DFT results

Ti₂TaSe₆ [C2/m], ε_biax = -3.6% in the (001) plane by r²SCAN+D3(BJ) => unit-cell parameter a 15.60 Å, b-axis length 3.392 Å, cell length c 7.840 Å, theoretical density 6.316 g/cm³, mean NN distance 2.541 Å, distance from titanium to the closest atom in its first coordination shell 2.523 Å
Ag₃Pt₅ [Amm2], ε_biax = +0.5% in the (001) plane by DFT-r2SCAN => unit-cell parameter a 2.789 Å, b-axis length 16.22 Å, cell length c 5.641 Å, theoretical density 16.91 g/cm³, mean NN distance 2.750 Å, distance from silver to the closest atom in its first coordination shell 2.719 Å
C₈H₄N₂S₂ [P2₁/c], at p = 2 GPa by r²SCAN+D3(BJ) => unit-cell parameter a 3.639 Å, b-axis length 15.82 Å, cell length c 6.623 Å, theoretical density 1.926 g/cm³, mean NN distance 1.262 Å, distance from hydrogen to the closest atom in its first coordination shell 1.079 Å
Sc₄YN₅ [I4/m] by DFT-r2SCAN => unit-cell parameter a 7.258 Å, cell length c 4.609 Å, theoretical density 4.634 g/cm³, mean NN distance 2.230 Å
FeCo6Ga3 [P21/m], +1.5% uniaxial strain along [100] by DFT-PBEsol => unit-cell parameter a 7.024 Å, b-axis length 3.954 Å, cell length c 8.431 Å, theoretical density 9.108 g/cm³, mean NN distance 2.416 Å, distance from gallium to the closest atom in its first coordination shell 2.412 Å
FeMn₃Ni₄ [I4/mmm] by DFT-PBEsol => unit-cell parameter a 5.323 Å, cell length c 6.501 Å, theoretical density 8.212 g/cm³, mean NN distance 2.487 Å
Hf2NbS5Te [Cm] by r²SCAN+D3(BJ) => unit-cell parameter a 18.65 Å, b-axis length 3.570 Å, cell length c 6.144 Å, theoretical density 5.990 g/cm³, mean NN distance 2.535 Å, cell angle beta (conventional cell) 90.57 degrees
ScYSe [P4/nmm], ε_biax = -1.6% in the (001) plane by DFT-r2SCAN => unit-cell parameter a 3.977 Å, cell length c 8.122 Å, theoretical density 5.501 g/cm³, mean NN distance 2.878 Å, distance from scandium to the closest atom in its first coordination shell 2.812 Å, longest Sc–X distance (X = first-shell neighbor) 2.876 Å
GaCrF₆ [R3̄] by DFT-HSE06 => unit-cell parameter a 5.090 Å, cell length c 13.17 Å, theoretical density 3.973 g/cm³, mean NN distance 1.898 Å
WNbC₂ [Pmm2], +2% [100] uniaxial strain by DFT-r2SCAN => unit-cell parameter a 2.909 Å, b-axis length 8.947 Å, cell length c 5.136 Å, theoretical density 11.21 g/cm³, mean NN distance 2.228 Å, distance from tungsten to the closest atom in its first coordination shell 2.211 Å
Ga₅Co₂Sr [Immm] by DFT-PBEsol => unit-cell parameter a 3.960 Å, b-axis length 6.859 Å, cell length c 9.936 Å, theoretical density 6.819 g/cm³, mean NN distance 2.443 Å
TlU₂Se₆ [Immm], ε_biax = +2.4% in the (001) plane by DFT-PBEsol => unit-cell parameter a 3.998 Å, b-axis length 5.617 Å, cell length c 20.93 Å, theoretical density 8.154 g/cm³, mean NN distance 2.875 Å, distance from uranium to the closest atom in its first coordination shell 2.838 Å; vs experiment: TlU2Se6 (Immm): a = 4.039, b = 5.552, c = 21.646 Å (single crystal, 100 K, single-crystal XRD, on the paper's own axes)
C₈H₅ClN₄ [P1̄], ε_biax = -0.5% in the (001) plane by r²SCAN+D3(BJ) => unit-cell parameter a 3.671 Å, b-axis length 9.825 Å, cell length c 11.31 Å, theoretical density 1.624 g/cm³, mean NN distance 1.218 Å, distance from carbon to the closest atom in its first coordination shell 1.081 Å; vs experiment: C8H5ClN4 (P-1): a = 3.755, b = 10.098, c = 11.314 Å (187 K, X-ray diffraction, on the paper's own axes)
Ba₃Ge₂Si₂ [Immm], at p = 4.5 GPa by DFT-r2SCAN => unit-cell parameter a 4.051 Å, b-axis length 4.947 Å, cell length c 18.74 Å, theoretical density 5.425 g/cm³, mean NN distance 2.809 Å, distance from silicon to the closest atom in its first coordination shell 2.363 Å
R-niobium pentoxide, ε_biax = +0.75% in the (100) plane by DFT-HSE06 => unit-cell parameter a 12.74 Å, b-axis length 3.846 Å, cell length c 4.008 Å, theoretical density 4.494 g/cm³, mean NN distance 1.842 Å, distance from oxygen to the closest atom in its first coordination shell 1.751 Å; vs experiment: unstrained Nb2O5 (phase not stated): density 4.47 g/cm³ (given as specific gravity)
rammelsbergite (NiAs2) [Pnnm], +0.75% biaxial strain in the (001) plane by DFT-r2SCAN => unit-cell parameter a 4.790 Å, b-axis length 5.813 Å, cell length c 3.525 Å, theoretical density 7.055 g/cm³, mean NN distance 2.359 Å, distance from nickel to the closest atom in its first coordination shell 2.359 Å; vs experiment: NiAs2 (oP6, Pnnm): a = 4.79 Å (on the paper's own axes); unstrained NiAs2 (marcasite, Pnnm): density 7.088 g/cm³ (298 K)
orthorhombic lanthanum tantalate, +3% [100] uniaxial strain by DFT-r2SCAN => unit-cell parameter a 4.074 Å, b-axis length 14.68 Å, cell length c 5.560 Å, theoretical density 7.669 g/cm³, mean NN distance 2.029 Å, distance from tantalum to the closest atom in its first coordination shell 1.905 Å; vs experiment: LaTaO4 (Cmc21): a = 3.946, b = 14.706, c = 5.664 Å (diffraction, on the paper's own axes)
Ir₂YP₂ [P4/nmm] by DFT-r2SCAN => unit-cell parameter a 4.110 Å, cell length c 9.521 Å, theoretical density 11.05 g/cm³, mean NN distance 2.505 Å
HfSTe [Aem2] by r²SCAN+rVV10 => unit-cell parameter a 13.03 Å, b-axis length 3.805 Å, cell length c 6.562 Å, theoretical density 6.906 g/cm³, mean NN distance 2.650 Å
ordered BaIn₂.₅Al₁.₅ [P4̄m2], at p = 1 GPa by DFT-r2SCAN => unit-cell parameter a 4.802 Å, cell length c 11.68 Å, theoretical density 5.731 g/cm³, mean NN distance 2.962 Å, distance from aluminum to the closest atom in its first coordination shell 2.714 Å, longest Al–X distance (X = first-shell neighbor) 2.785 Å
CN2OSe2 [P212121], at 1 GPa by r²SCAN+D3(BJ) => unit-cell parameter a 4.287 Å, b-axis length 9.101 Å, cell length c 10.54 Å, theoretical density 3.457 g/cm³, mean NN distance 1.530 Å, distance from carbon to the closest atom in its first coordination shell 1.165 Å
Hf2ZrTiSe8 [P2], +0.8% biaxial strain in the (100) plane by r²SCAN+D3(BJ) => unit-cell parameter a 6.122 Å, b-axis length 7.482 Å, cell length c 6.472 Å, theoretical density 6.318 g/cm³, mean NN distance 2.619 Å, distance from titanium to the closest atom in its first coordination shell 2.585 Å
Ir₃Mo [P6₃/mmc] by DFT-r2SCAN => unit-cell parameter a 5.512 Å, cell length c 4.395 Å, theoretical density 19.32 g/cm³, mean NN distance 2.712 Å; vs experiment: a = 5.487, c = 4.385 Å (MgCd3 type)
CsCl-type InRh, +0.5% [111] uniaxial strain by DFT-r2SCAN => unit-cell parameter a 3.212 Å, theoretical density 10.91 g/cm³, mean NN distance 2.777 Å, distance from rhodium to the closest atom in its first coordination shell 2.777 Å, longest Rh–X distance (X = first-shell neighbor) 2.793 Å, average transverse strain -0.146 %; vs experiment: unstrained InRh (CsCl type (B2), Pm-3m): a = 3.2 Å
GaCo₈ [I4/mmm] by DFT-r2SCAN => unit-cell parameter a 7.514 Å, cell length c 3.542 Å, theoretical density 8.986 g/cm³, mean NN distance 2.435 Å
C10H4F2O2S [Pnma] by HSE06+D3 => unit-cell parameter a 19.93 Å, b-axis length 11.51 Å, cell length c 3.791 Å, theoretical density 1.727 g/cm³, mean NN distance 1.258 Å, distance from fluorine to the closest atom in its first coordination shell 1.349 Å; vs experiment: a = 19.837, b = 11.59, c = 3.708 Å (120 K, diffraction, on the paper's own axes)
Ag₈Au [I4/mmm] by DFT-r2SCAN => unit-cell parameter a 8.733 Å, cell length c 4.090 Å, theoretical density 11.29 g/cm³, mean NN distance 2.899 Å
ordered Mg₂Sn₀.₅Si₀.₅O₄ [P3m1], -2% [11̄00] uniaxial strain by DFT-r2SCAN => unit-cell parameter a 5.941 Å, cell length c 5.024 Å, theoretical density 3.962 g/cm³, mean NN distance 1.853 Å, distance from oxygen to the closest atom in its first coordination shell 1.645 Å, longest O–X distance (X = first-shell neighbor) 2.130 Å
Ga₂ZnPtBa [I4̄m2] by DFT-r2SCAN => unit-cell parameter a 4.550 Å, cell length c 10.56 Å, theoretical density 8.162 g/cm³, mean NN distance 2.747 Å
ordered MgHfSb₀.₅As₀.₅ [Cmcm], ε_biax = +0.5% in the (001) plane by DFT-r2SCAN => unit-cell parameter a 6.021 Å, b-axis length 14.50 Å, cell length c 5.975 Å, theoretical density 7.670 g/cm³, mean NN distance 2.835 Å, distance from magnesium to the closest atom in its first coordination shell 2.803 Å
GaIn₆P₂Sb₅ [R3m], at p = 3 GPa by DFT-r2SCAN => unit-cell parameter a 4.384 Å, cell length c 75.60 Å, theoretical density 5.658 g/cm³, mean NN distance 2.643 Å, distance from antimony to the closest atom in its first coordination shell 2.736 Å, longest Sb–X distance (X = first-shell neighbor) 2.791 Å
V₇Ge [I4/mmm] by DFT-PBEsol => unit-cell parameter a 4.192 Å, cell length c 11.89 Å, theoretical density 6.823 g/cm³, mean NN distance 2.547 Å